Calculated properties

crystal, symmetry, system, experiment, functional, remark, result
LiGaO₂, Pna2₁, -, -, r2SCAN0, -, isotropic shear modulus 53.8 GPa; isotropic Young's modulus 137 GPa; isotropic Poisson's ratio 0.272; elastic constant C11 193 GPa; elastic constant C12 76.2 GPa; elastic constant C13 59.8 GPa
Be3Al2Si6O18, P6/mcc, -, "formation enthalpy -9007 kJ/mol (beryl, 298 K)", MS2, -, formation energy -2.90 eV/atom
pyrochlore Y₂Ti₂O₇, Fd3̄m, -, formation enthalpy -3874 kJ/mol (298 K), B3LYP, -, formation energy -3.68 eV/atom
Sr2CuO2Br2, I4/mmm, -, -, HSE06, -, formation energy -2.07 eV/atom
K2CuIn3Se6, C2/c, -, "volume 28.88 Å³/atom (293 K, diffraction)", r2SCAN+rVV10, -, volume 28.8 Å³/atom
NASICON-type RbTi₂(PO₄)₃, -, -, -, revTPSS, -, isotropic shear modulus 58.9 GPa; isotropic Young's modulus 151 GPa; isotropic Poisson's ratio 0.286; elastic constant C11 168 GPa; elastic constant C12 66.3 GPa; elastic constant C13 100 GPa
Sr-åkermanite (Sr₂MgSi₂O₇), -, at the r2SCAN geometry, -, QSGW with the vertex, -, theoretical least direct gap 9.29 eV
Tl₄Ta₂S₁₁, P1̄, -, volume 25.74 Å³/atom (diffraction), vdW-DF3-opt2, -, volume 25.4 Å³/atom
Sc₅Si₃, P6₃/mcm, -, formation enthalpy -719.1 kJ/mol (solute-solvent drop calorimetry at 1473 K), vdW-DF-cx, -, formation energy -0.82 eV/atom
huanzalaite (MgWO₄), -, -, "highest zone-centre phonon 916.8 cm⁻¹ (wolframite, 298 K, highest Raman-active mode, Ag; infrared modes not listed, Raman spectroscopy)", rVV10, without LO-TO splitting, highest zone-center phonon 878 cm-1
wolframite InTaO₄, -, -, -, RPBE, -, isotropic shear modulus 63.5 GPa; isotropic Young's modulus 168 GPa; isotropic Poisson's ratio 0.320; elastic constant C11 228 GPa; elastic constant C12 120 GPa; elastic constant C13 125 GPa
gamma-CuI, F4̄3m, -, a = 6.04 Å (cF8), r2SCAN+D4, -, lattice constant a 5.993 Å
chalcopyrite ZnSnAs2, I-42d, -, formation enthalpy -58.6 kJ/mol, LAK, -, formation energy -0.27 eV/atom
1T-ZrS₂, -, -, -, r2SCAN, -, highest phonon at Γ with LO-TO splitting 347 cm⁻¹
α-Ta₂C, P3̄m1, -, formation enthalpy -0.701 eV/atom (298 K), "PET-OMATPES (a learned potential that was trained on r2SCAN), at its own relaxed structure and not DFT's", -, formation energy -0.69 eV/atom
chalcopyrite CuAlSe₂, -, at the r2SCAN geometry, band gap 2.67 eV (295 K), PBE0, -, theoretical least direct gap 2.93 eV
6H-perovskite Ba₃ZnSb₂O₉, -, -, -, RPBE, -, formation energy -1.88 eV/atom
cubic Laves phase TaCo₂, -, -, -, r2SCANh, -, spin moment of Co 1.70 μB
Ce2O3, P-3m1, -, -, PBE+D3, -, spin moment of Ce 0.80 μB
cubic Y₂O₃, Ia3̄, -, band gap 5.6 eV (approximate value), B3LYP, -, theoretical band gap 5.99 eV
alpha-Li₃BO₃, -, -, -, r2SCAN, -, formation energy -2.42 eV/atom
SrMn₂As₂, P3̄m1, -, -, MS2, -, volume 22.6 Å³/atom
dolerophanite (Cu₂O(SO₄)), -, -, "a = 9.37, b = 6.319, c = 7.639 Å (on the paper's own axes)", vdW-DF3-opt2, -, lattice constant a 9.333 Å; lattice constant b 6.349 Å; lattice constant c 7.654 Å; cell angle β 122.18 degrees
alpha-Ta, -, -, "shear modulus 68.9 GPa, Young's modulus 180 GPa (grade Ta-GS), Poisson's ratio 0.342 (bcc), C11 267 GPa (single crystal, 300 K), C12 161 GPa (bcc, single crystal, 298 K)", vdW-DF-cx, -, isotropic shear modulus 66.9 GPa; isotropic Young's modulus 181 GPa; isotropic Poisson's ratio 0.355; elastic constant C11 284 GPa; elastic constant C12 172 GPa; elastic constant C13 172 GPa